First-principles data

When RuCo4NiTi2 (R-3m) is calculated with DFT (PBEsol), the volume is 11.9 Å^3/atom.
We ran hybrid DFT (HSE06) on BaAg2SnSe3Te (P1) (under biaxial strain of -3% in the (001) plane) and found that its volume is 29.2 Å^3/atom.
We ran DFT (r2SCAN) on LiCaLuF6 (P3) and found that its volume is 11.2 Å^3/atom.
When Y3Cu3AlIn2 (Amm2) (Amm2 configuration, 67% heteroatomic pairs) is calculated with DFT (r2SCAN), the volume is 20.3 Å^3/atom.
When SrCu2O2 (I41/amd) is calculated with DFT (PBEsol), the volume is 14.4 Å^3/atom.
When TiPt3 (Pmmn) is calculated with DFT (PBEsol), the volume is 14.8 Å^3/atom. In experiments on TiPt3 (P-3m1), the volume is 14.61 Å³/atom (diffraction).
We ran DFT (r2SCAN) on Ga2B3N5 (Cm) and found that its volume is 7.9 Å^3/atom.
When TiNb15 (Pm-3m) (under biaxial strain of +0.8% in the (110) plane) is calculated with HISS, the volume is 17.9 Å^3/atom.
When LiBa2RuO6 (Fm-3m) is calculated with SevenNet-0 (machine-learned potential), the volume is 13.6 Å^3/atom.
We ran DFT (r2SCAN) on Mn2IrCo2PdGa2 (Fmm2) and found that its volume is 13.2 Å^3/atom.
When NiPdSe2 (Pnnm) is calculated with DFT (PBEsol), the volume is 16.5 Å^3/atom.
When Ta2O5 (Pbam) (uniaxial [100] strain of +2%) is calculated with DFT (PBEsol), the volume is 17.7 Å^3/atom. In the lab, unstrained Ta2O5 (Pmmm) shows a volume of 12.73 Å³/atom (diffraction).